Simulation summary

Q: What does HSE06 give for AuCs [Pm-3m] (under uniaxial strain of -0.75% in the [111] direction)?
A: The computed band gap is 0.92 eV.
Measurements on unstrained AuCs (Pm-3m) find an optical gap of 2.6 eV (optical absorption).

Q: What does r²SCAN give for MgO2Zn [R3m] (biaxially strained by -3% in the (0001) plane)?
A: The computed smallest direct gap is 2.174 eV.
As measured, MgO2Zn (alloy, P63mc) has a band gap of 4.5 eV (film).

Task: estimate the SevenNet-0 (machine-learned potential) result for Ta2NbN3 [P3].
Answer: lowest optical phonon at the zone centre (negative if imaginary) 90.52 cm⁻¹

Q: What does PBEsol give for Al2Ru [I4/mmm] (uniaxially strained by -1.5% along [100], zero transverse strain)?
A: The lowest optical phonon at the zone centre (negative if imaginary) is 259.3 cm⁻¹.

Task: estimate the PBEsol result for hexagonal La2O2S (biaxially strained by +1.2% in the (10-10) plane) (remark: without LO-TO splitting).
Answer: highest zone-center phonon frequency 396 cm⁻¹

Task: estimate the LDA result for Cu4O3 [I41/amd] (+2.4% biaxial strain in the (001) plane).
Answer: strain normal to the (001) plane -2.608 %

Q: What does PBEsol give for CuCr2S2Te2 [Cm] (-2.25% biaxial strain in the (100) plane, other dimensions held) (remark: doubtful)?
A: The net magnetic moment is 0.35 μB per atom.

Task: estimate the PBEsol result for rock-salt NTi [Fm-3m] (+2.4% (111) biaxial strain, out-of-plane dimension fixed).
Answer: mean distance to the nearest neighbour 2.137 Å, shortest distance from Ti to its first shell of neighbours 2.137 Å and longest distance from Ti to its first shell of neighbours 2.137 Å